Computed values

Q: What does r2SCAN give for As1 C2 S1 Zr4 (P-6m2)?
A: The V/N is 16 A^3/atom.

Q: What does r2SCAN give for ZnCrSnS4 (Imma)?
A: The V/N is 20 A^3/atom.

Q: What does r2SCAN give for ScMg8Pd6 (R-3)?
A: The V/N is 19 A^3/atom.

Task: estimate the r2SCAN+rVV10 result for S6 Sb1 Ti2 (C2/m).
Answer: V/N 21 A^3/atom

Task: estimate the r2SCAN result for Pd6 Sb2 Sn1 (P-62m).
Answer: V/N 17 A^3/atom

Task: estimate the r2SCAN+rVV10 result for Cl8 Na6 Sn1 (Fm-3m).
Answer: V/N 24 A^3/atom

Task: estimate the r2SCAN+rVV10 result for C2H6N10 (P-1).
Answer: V/N 9 A^3/atom
In experiments on it, the volume is 9.70 Å³/atom (150 K, diffraction).

Q: What does r2SCAN give for Mg1 Nb4 Rh5 (P4/mmm)?
A: The V/N is 15 A^3/atom.

Task: estimate the r2SCAN result for Cu2 Hf2 Ti1 Zn5 (P4/mbm).
Answer: V/N 15 A^3/atom

Q: What does r2SCAN give for As2 Hf6 V1 (P-62m)?
A: The V/N is 19 A^3/atom.

Q: What does r2SCAN+rVV10 give for P1 Se4 Th5 (I4/mmm)?
A: The V/N is 26 A^3/atom.

Task: estimate the r2SCAN+rVV10 result for In1 La3 S6 (Cmc2_1).
Answer: V/N 27 A^3/atom
In experiments on In1 La3 S6 (P21212), the volume is 24.05 Å³/atom (diffraction).

Task: estimate the r2SCAN result for Ni12 P7 Y2 (P-3).
Answer: V/N 12 A^3/atom

Task: estimate the r2SCAN result for Ga2 Mg1 Ru4 Sc1 (P4/mmm).
Answer: V/N 14 A^3/atom

Task: estimate the r2SCAN result for Au2 Ba6 N1 (P2_1/c).
Answer: V/N 39 A^3/atom

Q: What does r2SCAN give for Na4InSbO6 (C2)?
A: The V/N is 12 A^3/atom.

Q: What does r2SCAN give for TaZnGa (Amm2)?
A: The V/N is 15 A^3/atom.

Task: estimate the r2SCAN result for Al3 La2 Pt4 Sn1 (P-4m2).
Answer: V/N 20 A^3/atom

Q: What does r2SCAN give for Ag2 Au6 Ge1 (Cmmm)?
A: The V/N is 18 A^3/atom.

Q: What does r2SCAN+rVV10 give for Sn1 Te3 Tl4 (I4/mcm)?
A: The V/N is 32 A^3/atom.
Measurements on it find a volume of 31.84 Å³/atom (diffraction).

Task: estimate the r2SCAN+rVV10 result for F5 Hg1 Sc1 (Immm).
Answer: V/N 16 A^3/atom

Q: What does r2SCAN give for Cr1 Fe1 V6 (C2/m)?
A: The V/N is 13 A^3/atom.

Q: What does r2SCAN+rVV10 give for As2 Ba4 Te1 (I4_1/amd)?
A: The V/N is 43 A^3/atom.

Q: What does r2SCAN give for B2 TiOs (Pm-3m)?
A: The V/N is 15 A^3/atom.
When it is measured, the volume is 14.47 Å³/atom (diffraction).

Task: estimate the r2SCAN result for Sr2InTiS5 (Cmc21).
Answer: V/N 23 A^3/atom

Task: estimate the r2SCAN result for Sn1 Te1 Zr1 (I4/mmm).
Answer: V/N 25 A^3/atom

Task: estimate the r2SCAN+rVV10 result for C3H9Br3P2 (P2_1/c).
Answer: V/N 14 A^3/atom

Task: estimate the r2SCAN result for Ag12 Al6 Mg1 (R-3).
Answer: V/N 17 A^3/atom

Task: estimate the r2SCAN result for Au4 Ir3 La8 Pd1 (R-3m).
Answer: V/N 28 A^3/atom

Task: estimate the r2SCAN result for B2 Ru3 U1 (P6/mmm).
Answer: V/N 13 A^3/atom
In the lab, it shows a volume of 12.81 Å³/atom (diffraction).

Q: What does r2SCAN give for O6 Rh1 Ru1 Sn1 (P4_2nm)?
A: The V/N is 11 A^3/atom.

Q: What does r2SCAN give for CuCoPdS4 (Imma)?
A: The V/N is 16 A^3/atom.